PET-OMat-S (machine-learned potential) gives PtSn4 [Ccce] (+1% uniaxial strain along [100]) an atomic volume of 25 Å³ per atom. In experiments on unstrained PtSn4 (Ccce), the volume is 23.39 Å³/atom (diffraction).

HSE06 gives Zr₂PdAg₃Al₂ [P3m1] an atomic volume of 18 Å³ per atom.

PET-OMAD-S+D3(BJ) (machine-learned potential) predicts that C₇H₁₃Cl₂N [P2₁2₁2₁] (under 2 GPa pressure) has an atomic volume of 8 Å³ per atom. When C7H13Cl2N (P212121) at ambient pressure is measured, the volume is 9.96 Å³/atom (293 K, diffraction).

MACE-MPA-0 (machine-learned potential) predicts that PuGa [Cmmm] has an atomic volume of 22 Å³ per atom.

PBEsol gives Ag5Te2Se [C2/c] an atomic volume of 25 Å³ per atom.

B3LYP predicts that Cs2PdTeO6 [P-3m1] has an atomic volume of 21 Å³ per atom.

r²SCAN predicts that Ta₅W₄ [I4/mmm] has an atomic volume of 17 Å³ per atom.

SevenNet-l3i5 (machine-learned potential) predicts that AlVTa₂O₈ [I-4] has an atomic volume of 10 Å³ per atom.

r²SCAN predicts that RuGe [P6₃/mmc] (starting model isostructural with NiAs) has an atomic volume of 15 Å³ per atom.

PBEsol gives FeCo₂PtN [P4/mmm] (under 3 GPa pressure) an atomic volume of 11 Å³ per atom.

PBEsol gives Fe₃Ir₂PdNi₆ [Pmm2] an atomic volume of 12 Å³ per atom.

PET-OMAD-S (machine-learned potential) predicts that Sr₂GeO₂Te₂ [C2/m] (under 3 GPa pressure) has an atomic volume of 21 Å³ per atom.

SCAN gives InAlPSb [P3m1] an atomic volume of 27 Å³ per atom.

BEEF-vdW predicts that Mg₂HfZrRh₂Ga₂ [P-4m2] (ordered, space group P-4m2, 33% unlike pairs) has an atomic volume of 18 Å³ per atom.

HSE06 gives In₁₂C₂P₃N [P1] (+1.2% equibiaxial strain in (001)) an atomic volume of 21 Å³ per atom.

r²SCAN gives Co₂Pt₄AuCu [P4mm] an atomic volume of 14 Å³ per atom.